monoclinic nickel tin niobium oxide (NiSnNb2O8) (space group C2/m, no. 12), -0.5% biaxial strain in the (001) plane by DFT-PBE → magnetic moment per atom 0.17 μ_B/atom
trigonal magnesium cadmium zinc oxide (MgCdZn4O6) (space group P3m1, no. 156) by DFT-PBEsol → atomic volume 12.5 A^3/atom
RuCo5 (space group C2/m), -1% biaxial strain in the (100) plane by DFT-PBEsol → density of states N(E) averaged over approximately E_F ± 0.2 eV 1.527 states/eV per atom, spin polarization ratio near the Fermi energy -23.22 %, highest spin moment of any atom 1.570 Bohr magnetons, strain-induced change in total energy 3.743 meV per atom, average in-plane stress (σ_xx + σ_yy)/2 (tensile > 0) -5.362 GPa
vacancy-ordered double perovskite Cs2WCl6 by r2SCAN+rVV10 → density of states N(E) averaged over approximately E_F ± 0.2 eV 1.399 states/eV per atom
orthorhombic Fe2Co3Pt intermetallic (space group Cmmm, no. 65), -2% biaxial strain in the (001) plane by EAM (force field) → atomic volume 11.3 A^3/atom
orthorhombic Mg2SSe (space group Pmn21, no. 31) by revPBE (remark: without LO-TO splitting) → highest optical phonon frequency at Γ 333 cm⁻¹
InGaN2 (space group Pmc21) by DFT-PBEsol → maximum first-shell N–neighbour separation r_max 2.169 angstrom
Mg2ZnO3 (space group P3m1), -0.8% biaxial strain in the (0001) plane by rigid-ion Morse (force field) → atomic volume 11.9 A^3/atom
marcasite-type RuSb2 by rev-vdW-DF2 → G_VRH 75.08 GPa, isotropic Young's modulus in the Voigt–Reuss–Hill (VRH) scheme 183.7 GPa, polycrystalline Poisson's ratio ν (Hill average) 0.224, longitudinal acoustic velocity (polycrystalline average) 4.984 km s⁻¹, aggregate shear-wave velocity V_S 2.974 km s⁻¹, elastic Debye temperature θ_D 347.3 K [experiment: Debye temperature = 359 K (single crystal, calorimetric, specific heat)]
beta-MoSi2 (space group P6222) by DFT-PBE → enthalpy of formation -0.46 eV atom⁻¹ [experiment: MoSi2 (I4/mmm): formation enthalpy = -131.9 kJ/mol (298 K)]
orthorhombic tin lead germanide (SnPbGe2) (space group Pmm2, no. 25) by DFT (r2SCAN) (remark: doubtful: the k-mesh, or the interpolation on it, may be too coarse) → density of states N(E) averaged over approximately E_F ± 0.2 eV 0.436 states/eV per atom
CdHgSe2 (space group P3m1) by DFT (LDA) (remark: without LO-TO splitting) → highest optical phonon frequency at Γ 200 cm⁻¹
TiSiO4 (space group Cmmm) by revPBE → computed smallest direct gap 0.979 eV
hexagonal tantalum niobium carbide (TaNbC2) (space group P-6, no. 174) by SevenNet-0 (machine-learned potential) → second-order elastic constant C44 95.25 GPa, polycrystalline Poisson's ratio ν (Hill average) 0.376, longitudinal acoustic velocity (polycrystalline average) 6.326 km s⁻¹, aggregate shear-wave velocity V_S 2.824 km s⁻¹, elastic Debye temperature θ_D 411.5 K
TaSnTe4 (space group P2/m) by rev-vdW-DF2 → lowest zone-center optical phonon frequency (negative if imaginary) 24.21 cm⁻¹
tetragonal Y3O4Cl (space group P4/mmm, no. 123) by DFT-PBEsol (remark: doubtful) → hole eff. mass (directional harmonic avg.) 1.124 m_0